Calculated properties

the thallium sodium silver oxide TlNa2AgO2 in I4mm was studied in MACE-MPA-0+D3(BJ) (machine-learned potential), where its lowest optical phonon at the zone centre (negative if imaginary) equals 28.48 cm⁻¹.
In experiments on unstrained CSi (2H, P63mc), the refractive index is 2.6686 (at 500 nm). In experiments on unstrained CSi (P63mc), the electronic permittivity is 6.51 (in the basal plane, long-wavelength limit of Cauchy fit to measured indices). Within PBEsol, 2H-CSi in P6_3mc (+0.75% shear deformation between [1-100] and [0001]) is found to have a lowest optical phonon at the zone centre (negative if imaginary) of 253.3 cm⁻¹, a mean electronic relative permittivity of 7.157 and a long-wavelength refractive index (mean over directions) of 2.675.
Within PBEsol, HINi in P6_3/mmc is found to have a lowest optical phonon at the zone centre (negative if imaginary) of -320.5 cm⁻¹.
Within SevenNet-l3i5 (machine-learned potential), intermetallic Al2Mo in P-3m1 is found to have a lowest optical phonon at the zone centre (negative if imaginary) of 38.16 cm⁻¹.
Within PBEsol, Pb2ZrHfSe6 in Cm is found to have a lowest optical phonon at the zone centre (negative if imaginary) of 20.99 cm⁻¹.
Within MACE-MPA-0 (machine-learned potential), Br2IK3 in P-3m1 is found to have a lowest optical phonon at the zone centre (negative if imaginary) of 41.48 cm⁻¹.
2H-CuInO2 in P6_3/mmc (-3% (0001) biaxial strain) was studied in PBEsol, where its lowest optical phonon at the zone centre (negative if imaginary) equals 36.84 cm⁻¹.
ordered MgSn0.5Si0.5O3 in R3 (+1.5% (0001) biaxial strain) was studied in PBE, where its lowest optical phonon at the zone centre (negative if imaginary) equals 183.1 cm⁻¹, its mean electronic relative permittivity equals 3.650, its long-wavelength refractive index (mean over directions) equals 1.911 and its birefringence (extraordinary less ordinary index) equals -0.125.